In the lab, MnO (Fm-3m) shows a volume of 11.02 Å³/atom (diffraction). We ran r2SCAN+U on NiAs-type MnO (space group #194) and found that its volume per atom is 11.0 Å^3/atom.

When Ta4Si (space group P42/m) is calculated with r2SCAN, the volume per atom is 16.9 Å^3/atom.

We ran r2SCAN+U on Cu2 F6 Fe1 (space group #63) and found that its volume per atom is 14.9 Å^3/atom.

When Ba2Nb2O5 (space group Cmmm) is calculated with r2SCAN, the volume per atom is 15.3 Å^3/atom.